Simulation summary

Ti2Ta5Nb in I4/mmm by LDA+SOC => calculated bandgap energy 0.00 eV
HfCrPt4 in Pmmm by DFT (PBEsol) (remark: not the ground state) => incompressibility 222 GPa
In2SSe2 in Cm by DFT-LDA => formation energy from the elements -0.56 eV/atom
Zn2Sn2AsBi2Sb in P1 by DFT (r2SCAN) => ρ_calc 6.516 g/cm³, mean nearest-neighbour distance 2.600 Å, cell parameter a 6.293 Å, lattice constant b 6.310 Å, lattice parameter c 7.707 Å, average distance from Sb to its 4 nearest neighbors 2.735 Å
AlInN2 in P-4m2 by DFT-LDA => V/N 12.5 Å³/atom
Mg2ZnCdHf2O8 in Imm2 by DFT (r2SCAN) (remark: without LO-TO splitting) => highest-frequency Γ mode without LO–TO splitting 698 cm-1
Mg2Zn4Se4STe in P1 by PET-MAD-S 1.6 (machine-learned potential) => Hill-averaged shear modulus GH 23.17 GPa, Hill Young's modulus EH 60.93 GPa, Γ-point frequency of the computational cell's topmost phonon branch 335.7 cm-1, mixing energy relative to Mg2Zn4S5Te and Mg2Zn4Se5Te in the P3 structure -1.822 meV/atom, Poisson's ratio from the Hill-averaged bulk and shear moduli 0.315, longitudinal acoustic velocity (polycrystalline average) 4.376 km/s
LuSc3N4 in P4/mmm by PET-OMAD-S (machine-learned potential) => c44 155.8 GPa, Poisson's ratio from the Hill-averaged bulk and shear moduli 0.176, longitudinal acoustic velocity (polycrystalline average) 7.860 km/s, transverse wave speed cT in a polycrystalline solid 4.928 km/s, Debye temperature derived from elastic moduli 714.9 K
Ca2STe in R3m by revTPSS => calculated direct gap Eg,dir 2.523 eV
Lu2Te3 in P21/m by PET-MAD-S 1.6 (machine-learned potential) => V/N 33.4 Å³/atom
TiPdZnIn in F-43m by AM05 => formation energy from the elements -0.36 eV/atom
Hg3ZnS3Se in Pm by DFT (PBEsol) => Debye temperature derived from elastic moduli 182.8 K
δ-NbN by LAK (remark: doubtful: the pseudopotential, basis or grid may have caused an error) => V/N 11.4 Å³/atom [measured: volume 10.57 Å³/atom (diffraction)]
Ca3SrTaNbO9 in P3m1 by DFT (r2SCAN) (remark: doubtful) => hole effective mass (harmonic mean over directions) 1.915 m_e
SrNiPtZn2 in Cmcm by vdW-DF3-opt1 => V/N 18.1 Å³/atom
Hg4BeS4Te in Imm2 by DFT (r2SCAN) => V/N 25.0 Å³/atom